Computed values

Formula; Space group; Case; Method; Remark; Result; experiment
rutile GeO2; P42/mnm; -; DFT (PBEsol); -; cell volume per atom 9.4 Å³ per atom; volume 9.26 Å³/atom (diffraction)
Ga₂AlB₂N₅; No. 44; -; rVV10; without LO-TO splitting; ω_max(Γ) 966 cm-1; -
WMoSe4; Pmma; +3% biaxial strain in the (100) plane; GW (G₀W₀@PBEsol); -; calculated direct band gap 1.502 eV; unstrained WMoSe4 (alloy, P63/mmc): smallest direct gap 1.56 eV (optical absorption at room temperature)
ordered Zn₀.₂₅Hg₀.₇₅Se; No. 215; -; DFT (PBEsol); -; bulk elastic modulus 54 GPa; -
cubic perovskite SrZrO₃; -; at 1.5 GPa; PET-MAD-S 1.6 (machine-learned potential); -; lowest optical phonon frequency at Γ (imaginary shown as negative) -69.09 cm-1; -
SnSi5; P31m; -; PET-OMat-S (machine-learned potential); without LO-TO splitting; ω_max(Γ) 490 cm-1; -
PdNiSi2; Pmc21; -; DFT (PBE); doubtful: the k-mesh, or the interpolation on it, may be too coarse; DOS at EF 0.317 states/eV per atom; -
PdPtI₄; No. 7; -; DFT (PBEsol); -; lowest optical phonon frequency at Γ (imaginary shown as negative) 32.17 cm-1; -
La₄AgGaO₈; No. 12; -; DFT (PBEsol); -; "density 7.004 g cm⁻³; mean distance to the closest neighbouring atom 2.129 Å; unit-cell edge length a 12.39 Å; b-axis lattice constant 5.473 Å; lattice constant c 6.028 Å; lattice angle β of the conventional cell 92.51 °"; -
ordered W₀.₅Mo₀.₅Te₂; No. 6; +3% biaxial strain in the (001) plane; PBE+D3(BJ); -; "longest Te–neighbour distance in the first coordination sphere 2.868 Å; strain perpendicular to the (001) plane -2.530 %"; -
h-BN; -; +1.5% uniaxial strain along [0001]; GW (G₀W₀@PBE); -; calculated direct band gap 5.234 eV; BN (hexagonal (layered), P63/mmc): smallest direct gap 6.42 eV (film, 300 K, photocurrent excitation spectroscopy)
WMo₂; No. 69; -; EAM (force field); without LO-TO splitting; ω_max(Γ) 256 cm-1; -
HfReS₂Se₂; No. 156; +3% biaxial strain in the (0001) plane; PBE+D3(BJ); -; "unit-cell edge length a 3.534 Å; lattice constant c 11.98 Å; density 7.518 g cm⁻³; mean distance to the closest neighbouring atom 2.537 Å; shortest Hf–neighbor distance in the first coordination shell 2.548 Å; longest Hf–neighbour distance in the first coordination sphere 2.675 Å"; -
In2GaAlO6; P-6m2; -1% biaxial strain in the (0001) plane; r2SCAN meta-GGA; without LO-TO splitting; ω_max(Γ) 733 cm-1; -
Mg₂GeSiN₄; No. 7; +1.5% uniaxial strain along [001], other dimensions held; DFT (PBE); -; "mean distance to the closest neighbouring atom 1.877 Å; shortest Ge–neighbor distance in the first coordination shell 1.861 Å; longest Ge–neighbour distance in the first coordination sphere 1.887 Å"; -
ordered In₀.₇₅Ga₀.₂₅S; -; freestanding sheet, +1% biaxial strain in its plane; DFT (PBE); doubtful; VBM depth below vacuum 6.35 eV; -
Te₃MoO₁₂; No. 148; +1% biaxial strain in the (0001) plane; optB88-vdW; -; electron band mass 0.58 m_e; -
CsLuS₂; No. 194; -; DFT (PBEsol); -; "unit-cell edge length a 3.953 Å; lattice constant c 15.79 Å; density 5.781 g cm⁻³; mean distance to the closest neighbouring atom 2.870 Å; shortest Cs–neighbor distance in the first coordination shell 3.397 Å; longest Cs–neighbour distance in the first coordination sphere 3.397 Å"; a = 3.98 Å
ordered CdSe₀.₅Te₀.₅; No. 160; +2% biaxial strain in the (0001) plane; bond-order (force field); -; "energy difference ΔE with respect to the unstrained lattice 6.183 meV atom⁻¹; mean in-plane stress σ∥ (positive = tensile) 1.582 GPa"; -
HfCoGe₂Si₂; No. 5; at 5 GPa; DFT (PBEsol); -; N(E) within ~0.2 eV of EF 0.577 states/eV per atom; -
Al3AsP2; P3m1; -; r2SCAN meta-GGA; -; formation energy -0.70 eV atom⁻¹; -
Hg₃SeTe₂; No. 164; on the lattice of Cd3SeTe2; DFT (PBEsol); -; "mean distance to the closest neighbouring atom 2.919 Å; ⟨d⟩ from the Hg site to its 6 NNs 2.945 Å"; -
Ge₂PBr; -; freestanding sheet, -2.4% uniaxial strain along a shortest lattice vector; DFT (PBE); -; electron affinity χ 4.37 eV; -
Cu₃VSeS₃; No. 160; +0.75% biaxial strain in the (0001) plane; PBE0; -; calculated energy gap 2.78 eV; -
Ni₇Si₄; No. 187; +3% biaxial strain in the (0001) plane; SCAN; -; N(E) within ~0.4 eV of EF 0.495 states/eV per atom; -
ZrMoN₂; No. 187; +3% biaxial strain in the (0001) plane; DFT (PBEsol); -; "unit-cell edge length a 3.026 Å; lattice constant c 5.729 Å; density 7.867 g cm⁻³; mean distance to the closest neighbouring atom 2.220 Å; shortest Zr–neighbor distance in the first coordination shell 2.344 Å; longest Zr–neighbour distance in the first coordination sphere 2.344 Å"; -
TaMoS₂Se₂; No. 187; +2.4% biaxial strain in the (0001) plane, other dimensions held; PBE+D3(BJ); -; lowest optical phonon frequency at Γ (imaginary shown as negative) 22.06 cm-1; -
Ba₂LaSbO₆; No. 148; +1.5% shear strain between [1-100] and [11-20]; HSE06@PBE; doubtful: the k-points may have missed a band edge, or a crossing of bands; calculated energy gap 5.92 eV; -
ordered Cd₀.₈₇₅Hg₀.₁₂₅Se; No. 156; -; DFT (PBE); -; cell volume per atom 30.2 Å³ per atom; -
W3MoC4; Imm2; -; DFT (PBEsol); -; longest C–neighbour distance in the first coordination sphere 2.193 Å; -
CdZnSi₂S₆; No. 146; -; DFT (PBE); -; hole effective mass (harmonic mean over directions) 0.664 m_e; -
WSSe; No. 164; +1.5% shear strain between [1-100] and [11-20]; PBE+D3(BJ); -; "lowest optical phonon frequency at Γ (imaginary shown as negative) 27.58 cm-1; mean electronic dielectric constant ε∞ 12.39; isotropically averaged refractive index n(λ → ∞) 3.521"; -